{"compound": "K2TaNbO6", "space_group": "P4/mmm", "method": "GGA-PBE", "cell length a [Å]": 5.686, "c [Å]": 4.020}
{"compound": "BP", "system": "sheet", "method": "GGA-PBE", "cell length a [Å]": 3.215, "distance between the outermost atomic planes [Å]": 0.000}
{"compound": "ferroelectric orthorhombic HfO2", "method": "GGA-PBE", "cell length a [Å]": 5.288, "unit cell dimension b [Å]": 5.069, "c [Å]": 5.100, "density [g/cm^3]": 10.23, "average nearest-neighbor distance ⟨dNN⟩ [Å]": 2.076, "smallest interatomic separation [Å]": 2.048, "experiment": "HfO2 (tetragonal, P42/nmc): density = 10 g/cm³"}
{"compound": "hcp Cu", "space_group": "P6_3/mmc", "method": "GGA-PBEsol", "cell length a [Å]": 2.512, "c [Å]": 4.156}
{"compound": "rhombohedral Zr2Hf2CN2", "space_group": "R3m", "method": "GGA-PBEsol", "cell length a [Å]": 3.217, "c [Å]": 31.75}
{"compound": "trigonal HfSe2", "space_group": "P-3m1", "system": "As-on-Se substitution, biaxial ε∥ = -0.5% on (0001), doping level 1/18", "method": "PBE+D3(BJ)", "cell length a [Å]": 3.697, "c [Å]": 6.035, "⟨d⟩ from the doped site to its 3 NNs [Å]": 2.638, "ΔV_atom/V_atom [%]": -0.897}
{"compound": "trigonal VSe2", "space_group": "P-3m1", "method": "PBE+D3(BJ)", "remark": "not the ground state", "cell length a [Å]": 3.300, "c [Å]": 5.979, "density [g/cm^3]": 6.151, "average nearest-neighbor distance ⟨dNN⟩ [Å]": 2.473, "average interlayer distance d [Å]": 5.979, "experiment": "a = 3.356, c = 6.15 Å (C6)"}
{"compound": "trigonal PdNa2C2", "space_group": "P-3m1", "system": "B-on-C substitution, biaxially strained by -2% in the ordered crystal's own (0001) plane, 1 out of 12", "method": "GGA-PBEsol", "cell length a [Å]": 4.370, "c [Å]": 5.253, "d_avg (doped site to nearest atom) [Å]": 1.399, "ΔV_atom/V_atom [%]": 0.474}
{"compound": "Si2C3", "space_group": "I-4m2", "system": "B substituting for C (site 4 of 4), 1 in 30", "method": "GGA-PBE", "cell length a [Å]": 2.987, "c [Å]": 21.57, "⟨d⟩ from the doped site to its 4 NNs [Å]": 1.909, "ΔV_atom/V_atom [%]": 0.815}
{"compound": "cubic PbAu2", "space_group": "Fd-3m", "method": "r²SCAN", "cell length a [Å]": 8.045, "experiment": "a = 7.911 Å (cubic Laves phase, 300 K, powder X-ray diffraction)"}
{"compound": "sodalite-type Al6Ca4O13", "system": "N-on-O substitution (3-fold site), 7.69% N doping", "method": "GGA-PBEsol", "cell length a [Å]": 8.803, "⟨d⟩ from the doped site to its 2 NNs [Å]": 1.867, "ΔV_atom/V_atom [%]": 0.302}
{"compound": "cubic HfSrO3", "space_group": "Pm-3m", "system": "Ti-on-Hf substitution, 1 in every 8 substituted", "method": "r²SCAN", "cell length a [Å]": 4.083, "⟨d⟩ from the doped site to its 6 NNs [Å]": 1.987, "ΔV_atom/V_atom [%]": -1.628}
{"compound": "tetragonal NbTi2N3", "space_group": "I4/mmm", "system": "Bi-on-Nb substitution, 1 in every 5 substituted", "method": "r²SCAN", "cell length a [Å]": 3.094, "c [Å]": 13.04, "⟨d⟩ from the doped site to its 6 NNs [Å]": 2.312, "ΔV_atom/V_atom [%]": 4.365}
{"compound": "tetragonal Pb4PdFe", "space_group": "I422", "system": "Cu-on-Fe substitution, 25% Cu doping", "method": "GGA-PBEsol", "cell length a [Å]": 6.859, "c [Å]": 5.712, "⟨d⟩ from the doped site to its 10 NNs [Å]": 2.927, "ΔV_atom/V_atom [%]": 0.498}
{"compound": "rhombohedral GeSb2S2Te2", "space_group": "R3m", "method": "rev-vdW-DF2", "cell length a [Å]": 4.077, "c [Å]": 38.79, "density [g/cm^3]": 5.671, "average nearest-neighbor distance ⟨dNN⟩ [Å]": 2.820, "average interlayer distance d [Å]": 12.93}
{"compound": "SrPb3S2Se2", "space_group": "R-3m", "system": "K substituting for Sr, 1 in 4", "method": "GGA-PBEsol", "cell length a [Å]": 4.257, "c [Å]": 41.87, "⟨d⟩ from the doped site to its 6 NNs [Å]": 3.172, "ΔV_atom/V_atom [%]": -0.326}
{"compound": "trigonal TiSiO4", "space_group": "P321", "method": "GGA-PBEsol", "cell length a [Å]": 5.296, "c [Å]": 9.268}
{"compound": "ScCu2InO4", "space_group": "C2/m", "system": "F substituting for O (site 1 of 2), under -0.75% of biaxial strain in the (001) plane (on the ordered crystal's own axes), 1 in 16", "method": "GGA-PBEsol", "cell length a [Å]": 11.47, "unit cell dimension b [Å]": 3.229, "c [Å]": 5.767, "d_avg (doped site to nearest atom) [Å]": 1.923, "ΔV_atom/V_atom [%]": 1.402}
{"compound": "rhombohedral BiSbSeTe2", "space_group": "R3m", "system": "As-on-Se substitution, 25% As doping", "method": "PBE+D3(BJ)", "cell length a [Å]": 4.214, "c [Å]": 29.42, "⟨d⟩ from the doped site to its 6 NNs [Å]": 2.978, "ΔV_atom/V_atom [%]": -1.791}
{"compound": "monoclinic AlGa3O6", "space_group": "Cm", "system": "Zn-on-Ga substitution (site 2 of 3), 11.1% Zn doping", "method": "GGA-PBEsol", "cell length a [Å]": 12.29, "unit cell dimension b [Å]": 3.027, "c [Å]": 5.758, "⟨d⟩ from the doped site to its 6 NNs [Å]": 2.073, "ΔV_atom/V_atom [%]": 0.729}
{"compound": "tetragonal TiZr2HfN4", "space_group": "I4/mmm", "method": "GGA-PBEsol", "cell length a [Å]": 4.472, "c [Å]": 8.929}
{"compound": "TaNbO5", "space_group": "P21/m", "method": "GGA-PBE", "cell length a [Å]": 3.871, "unit cell dimension b [Å]": 7.752, "c [Å]": 6.823}
{"compound": "cubic Cu2O", "space_group": "Pn-3m", "method": "GGA-PBEsol", "cell length a [Å]": 4.223, "experiment": "a = 4.27 Å (cuprite, 299 K)"}
{"compound": "monoclinic ZrHfSe2Te2", "space_group": "P2/m", "method": "GGA-PBEsol", "cell length a [Å]": 6.504, "unit cell dimension b [Å]": 3.800, "c [Å]": 6.559}